DFT results

When triclinic Cd$_{2}$Hg$_{3}$Zn$_{2}$Te$_{7}$ (P1) is calculated with r²SCAN, the lattice parameter a is 4.540 angstrom, the b-axis length is 10.20 angstrom and the cell parameter along the c axis is 11.14 angstrom.

We ran HSE06 on Cl substituting for C in AgBC4N4 (P-43m) (3.57% Cl) and found that its lattice parameter a is 5.786 angstrom, its ⟨d$_{NN}$⟩ at the dopant site is 1.625 angstrom and its ΔV$_{atom}$/V$_{atom}$ is -0.068 %.

We ran r²SCAN on tetragonal CaCo$_{2}$SiGe (I4mm) and found that its lattice parameter a is 3.897 angstrom and its cell parameter along the c axis is 10.10 angstrom.

When W substituting for Ta (15-fold site) in Ta7Ir6 (R-3m) (1 in 28) is calculated with r²SCAN, the lattice parameter a is 5.250 angstrom, the cell parameter along the c axis is 26.74 angstrom, the average bond length at the dopant site (15 nearest neighbors) is 3.028 angstrom and the ΔV$_{atom}$/V$_{atom}$ is -0.220 %.

When Hg substituting for In (site 2 of 3) in Sr2RhPd3In4 (C222) (1 in 12) is calculated with r²SCAN, the lattice parameter a is 6.459 angstrom, the b-axis length is 6.482 angstrom, the cell parameter along the c axis is 11.03 angstrom, the average bond length at the dopant site (4 nearest neighbors) is 2.786 angstrom and the ΔV$_{atom}$/V$_{atom}$ is -0.054 %.

We ran r²SCAN on Rh-site Pd (Pd$_{Rh}$) (4-fold site) in hexagonal YRh$_{6}$Si$_{4}$ (P-6m2) (1-in-18 replacement) and found that its lattice parameter a is 6.978 angstrom, its cell parameter along the c axis is 3.766 angstrom, its average bond length at the dopant site (4 nearest neighbors) is 2.497 angstrom and its ΔV$_{atom}$/V$_{atom}$ is 0.296 %.

When Ag-site Hg (Hg$_{Ag}$) in tetragonal KAgF$_{4}$ (I4/mcm) (1-in-4 replacement) is calculated with HSE06, the lattice parameter a is 5.985 angstrom, the cell parameter along the c axis is 11.73 angstrom and the ΔV$_{atom}$/V$_{atom}$ is 0.896 %.

We ran r²SCAN on tetragonal Mo$_{5}$Al$_{3}$ (I4/mcm) and found that its lattice parameter a is 9.915 angstrom, its cell parameter along the c axis is 4.965 angstrom, its crystal density is 7.631 g/cm³, its mean nearest-neighbour (NN) spacing is 2.564 angstrom and its shortest interatomic contact is 2.482 angstrom.

When wurtzite GaP (P63mc) is calculated with r²SCAN, the lattice parameter a is 3.840 angstrom and the cell parameter along the c axis is 6.335 angstrom. As measured, GaP (P63mc) has a = 3.842, c = 6.335 Å (nanostructure, synchrotron X-ray diffraction).

When orthorhombic Ca$_{2}$CuO$_{3}$ (Immm) is calculated with r²SCAN, the lattice parameter a is 3.248 angstrom, the b-axis length is 3.786 angstrom and the cell parameter along the c axis is 12.09 angstrom. In experiments on it, a = 3.259, b = 3.779, c = 12.239 Å (diffraction, on the paper's own axes).

We ran r²SCAN on P substituting for Te (site 1 of 3) in Ag8SeTe3 (P1) (1 in 6) and found that its lattice parameter a is 4.693 angstrom, its b-axis length is 7.381 angstrom, its cell parameter along the c axis is 7.891 angstrom, its average bond length at the dopant site (6 nearest neighbors) is 2.508 angstrom and its ΔV$_{atom}$/V$_{atom}$ is -3.237 %.

We ran r²SCAN on monoclinic ordered Cd$_{0.25}$Mg$_{0.25}$Hg$_{0.25}$Zn$_{0.25}$S (C2) and found that its lattice parameter a is 8.071 angstrom, its b-axis length is 11.43 angstrom, its cell parameter along the c axis is 5.708 angstrom, its crystal density is 4.734 g/cm³, its mean nearest-neighbour (NN) spacing is 2.412 angstrom and its mean Hg–neighbor distance (4 nearest neighbors) is 2.563 angstrom.

We ran r²SCAN on Ni-site Li (Li$_{Ni}$) in L12 PtNi$_{3}$ (1-in-24 replacement) and found that its lattice parameter a is 3.623 angstrom, its average bond length at the dopant site (12 nearest neighbors) is 2.574 angstrom and its ΔV$_{atom}$/V$_{atom}$ is 0.032 %.

We ran HSE06 on orthorhombic Zn$_{2}$NF (Fddd) and found that its lattice parameter a is 5.872 angstrom, its b-axis length is 5.871 angstrom, its cell parameter along the c axis is 10.41 angstrom, its crystal density is 6.060 g/cm³, its mean nearest-neighbour (NN) spacing is 2.120 angstrom and its mean F–neighbor distance (4 nearest neighbors) is 2.133 angstrom.

We ran HSE06 on tetragonal Cd$_{2}$GeSe$_{4}$ (I-4) and found that its lattice parameter a is 5.753 angstrom and its cell parameter along the c axis is 11.60 angstrom.

We ran r²SCAN on Mg-site Lu (Lu$_{Mg}$) (6-fold site) in trigonal Mg$_{3}$Nb$_{6}$O$_{11}$ (P-3m1) (1-in-6 replacement) and found that its lattice parameter a is 6.057 angstrom, its cell parameter along the c axis is 7.573 angstrom, its average bond length at the dopant site (6 nearest neighbors) is 2.180 angstrom and its ΔV$_{atom}$/V$_{atom}$ is 1.702 %.

We ran PBEsol on tetragonal CrIr (P4/mmm) and found that its lattice parameter a is 2.642 angstrom, its cell parameter along the c axis is 3.649 angstrom, its crystal density is 15.93 g/cm³, its mean nearest-neighbour (NN) spacing is 2.611 angstrom and its shortest interatomic contact is 2.611 angstrom.

When Au-site Pd (Pd$_{Au}$) (next to 6 Al and 3 Sc) in hexagonal ScAuAl (P-62c) (1-in-12 replacement) is calculated with PBEsol (remark: doubtful: the k-mesh, or the interpolation on it, may be too coarse), the lattice parameter a is 7.282 angstrom, the cell parameter along the c axis is 7.025 angstrom, the average bond length at the dopant site (9 nearest neighbors) is 2.675 angstrom and the ΔV$_{atom}$/V$_{atom}$ is -1.032 %.

We ran PBEsol on P-site As (As$_{P}$) in triclinic ZnFePO$_{5}$ (P-1) (1-in-4 replacement) and found that its lattice parameter a is 5.494 angstrom, its b-axis length is 5.494 angstrom, its cell parameter along the c axis is 6.914 angstrom, its average bond length at the dopant site (4 nearest neighbors) is 1.708 angstrom and its ΔV$_{atom}$/V$_{atom}$ is 1.588 %.

When Zn substituting for Pd in VPdNi4 (F-43m) (1 in 4) is calculated with PBEsol, the lattice parameter a is 6.504 angstrom, the average bond length at the dopant site (16 nearest neighbors) is 2.731 angstrom and the ΔV$_{atom}$/V$_{atom}$ is -0.082 %.

When tetragonal Y$_{4}$HfN$_{5}$ (I4/m) is calculated with r²SCAN, the lattice parameter a is 7.596 angstrom, the cell parameter along the c axis is 4.806 angstrom, the crystal density is 7.237 g/cm³, the mean nearest-neighbour (NN) spacing is 2.332 angstrom and the mean N–neighbor distance (6 nearest neighbors) is 2.404 angstrom.

We ran r²SCAN on Ti-site Pt (Pt$_{Ti}$) in tetragonal TiAu$_{2}$ (I4/mmm) (1-in-9 replacement) and found that its lattice parameter a is 3.436 angstrom, its cell parameter along the c axis is 8.576 angstrom, its average bond length at the dopant site (10 nearest neighbors) is 2.859 angstrom and its ΔV$_{atom}$/V$_{atom}$ is 0.037 %.

We ran r²SCAN on Pd substituting for Ni (site 2 of 2) in TiNi3Si8 (R-3m) (1 in 12) and found that its lattice parameter a is 3.737 angstrom, its cell parameter along the c axis is 41.68 angstrom, its average bond length at the dopant site (8 nearest neighbors) is 2.440 angstrom and its ΔV$_{atom}$/V$_{atom}$ is 1.411 %.

When Ir-site Nb (Nb$_{Ir}$) in rutile-type IrO$_{2}$ (1-in-8 replacement) is calculated with r²SCAN, the lattice parameter a is 4.536 angstrom, the cell parameter along the c axis is 3.149 angstrom, the average bond length at the dopant site (6 nearest neighbors) is 1.982 angstrom and the ΔV$_{atom}$/V$_{atom}$ is 1.775 %.

When Si substituting for Ga (site 3 of 4) in In3Ga4PAs6 (Cm) (1 in 12) is calculated with r²SCAN, the lattice parameter a is 7.146 angstrom, the b-axis length is 4.137 angstrom, the cell parameter along the c axis is 23.71 angstrom, the average bond length at the dopant site (4 nearest neighbors) is 2.426 angstrom and the ΔV$_{atom}$/V$_{atom}$ is 0.402 %.

When trigonal Ga$_{2}$AlNAs$_{2}$ (P3m1) is calculated with r²SCAN, the lattice parameter a is 3.757 angstrom and the cell parameter along the c axis is 18.44 angstrom.

We ran PBEsol on orthorhombic Ba$_{2}$HgAsBi (Cmc2$_{1}$) and found that its lattice parameter a is 4.775 angstrom, its b-axis length is 17.25 angstrom, its cell parameter along the c axis is 8.367 angstrom, its crystal density is 7.317 g/cm³, its mean nearest-neighbour (NN) spacing is 3.013 angstrom and its shortest interatomic contact is 2.795 angstrom.

We ran HSE06 on Ge-site Na (Na$_{Ge}$) (site 1 of 3) in triclinic CaGe$_{2}$O$_{5}$ (P-1) (1-in-8 replacement) and found that its lattice parameter a is 5.610 angstrom, its b-axis length is 5.477 angstrom, its cell parameter along the c axis is 7.285 angstrom, its average bond length at the dopant site (6 nearest neighbors) is 2.281 angstrom and its ΔV$_{atom}$/V$_{atom}$ is 6.534 %.

We ran r²SCAN on tetragonal NiCu$_{2}$Al (P4/mmm) and found that its lattice parameter a is 3.539 angstrom and its cell parameter along the c axis is 3.711 angstrom.

We ran r²SCAN on C-site Ge (Ge$_{C}$) (site 1 of 2) in hexagonal Ta$_{4}$InC$_{3}$ (P6$_{3}$/mmc) (16.7% Ge doping) and found that its lattice parameter a is 3.166 angstrom, its cell parameter along the c axis is 26.14 angstrom, its average bond length at the dopant site (6 nearest neighbors) is 2.782 angstrom and its ΔV$_{atom}$/V$_{atom}$ is 6.129 %.

When tetragonal MgV$_{2}$Ir$_{3}$ (P4/mmm) is calculated with r²SCAN, the lattice parameter a is 2.835 angstrom, the cell parameter along the c axis is 10.57 angstrom, the crystal density is 13.74 g/cm³, the mean nearest-neighbour (NN) spacing is 2.612 angstrom and the shortest interatomic contact is 2.553 angstrom.

When trigonal Ga$_{5}$AlP$_{3}$As$_{3}$ (P3m1) is calculated with r²SCAN, the lattice parameter a is 3.934 angstrom and the cell parameter along the c axis is 19.27 angstrom.